Q: What does r2SCAN give for a substitutional Cl impurity at the S site (ClS) in WMoSTe3 (space group P3m1) ((0001) biaxial strain ε∥ = +2.4% (ordered-cell indexing), 1 of 4 sublattice sites)?
A: The largest local magnetic moment (spin contribution) is 0.549 Bohr magnetons.

Task: estimate the PBE+D3(BJ) result for MnZnPCl (space group R3m) (remark: not the ground state).
Answer: largest local magnetic moment (spin contribution) 4.136 Bohr magnetons

In experiments on Ni2SiO4 (Pnma), the ordered moment is 2.08 μB (for Ni, 2 K, neutron powder diffraction).
Q: What does LDA give for dinickel orthosilicate (space group Fd-3m)?
A: The largest local magnetic moment (spin contribution) is 1.535 Bohr magnetons.

Task: estimate the LDA result for a free-standing 2D crystal of Fe2PCl (remark: doubtful: differences from other cells or methods may come from unequal k-meshes, smearings or other settings).
Answer: largest local magnetic moment (spin contribution) 1.975 Bohr magnetons

Q: What does r2SCAN+rVV10 give for a sheet of MnNiCl2Br2 (space group C2/m) (2 layers)?
A: The largest local magnetic moment (spin contribution) is 4.441 Bohr magnetons.

Q: What does rVV10 give for H4FeMnO4 (space group P2/m) (remark: not the ground state)?
A: The largest local magnetic moment (spin contribution) is 4.181 Bohr magnetons.

Task: estimate the PBEsol result for a neutral vacancy on the In sublattice (VIn) (site 5 of 5) in ordered InP0.4As0.6 (space group Cm) (30-atom supercell).
Answer: largest local magnetic moment (spin contribution) 0.121 Bohr magnetons

Task: estimate the PBE result for a MnPtSb(110) slab (space group F-43m) (thickness t = 6.5 Å).
Answer: largest local magnetic moment (spin contribution) 4.398 Bohr magnetons

As measured, MnO (R-3m) has an ordered moment of 4.61 μB (for Mn, 2 K, neutron powder diffraction).
Task: estimate the PBEsol result for manganous oxide (space group R-3m).
Answer: largest local magnetic moment (spin contribution) 3.977 Bohr magnetons

Measurements on MnCO3 (R-3c) find an ordered moment of 5 μB (calcite, for Mn).
Task: estimate the SCAN result for calcite-type manganous carbonate.
Answer: largest local magnetic moment (spin contribution) 4.575 Bohr magnetons

Q: What does PBEsol give for a substitutional Ni impurity at the Co site (NiCo) (6-fold site) in cobaltosic oxide (space group I4_1/amd) (1 in every 12 substituted)?
A: The largest local magnetic moment (spin contribution) is 2.284 Bohr magnetons.

Q: What does PBE give for ScRuFe2O6 (space group R3) (remark: doubtful)?
A: The largest local magnetic moment (spin contribution) is 3.401 Bohr magnetons.

Task: estimate the PBEsol result for HfZrV2S8 (space group P1).
Answer: largest local magnetic moment (spin contribution) 1.107 Bohr magnetons and HfVS4–ZrVS4 mixing energy (Pc endmembers as reference) 0.207 meV per atom

Q: What does PBE give for a VNiSi(110) slab (space group F-43m) (thickness t = 7.8 Å)?
A: The largest local magnetic moment (spin contribution) is 0.000 Bohr magnetons.

Q: What does PBE give for Rh2CoNiTi2Al2 (space group Cmmm) (remark: doubtful)?
A: The largest local magnetic moment (spin contribution) is 0.580 Bohr magnetons.

Task: estimate the PBEsol result for a neutral vacancy on the Si sublattice (VSi) in disilicon dinitride oxide (space group Cmc2_1) (30-atom supercell) (remark: doubtful).
Answer: largest local magnetic moment (spin contribution) 0.613 Bohr magnetons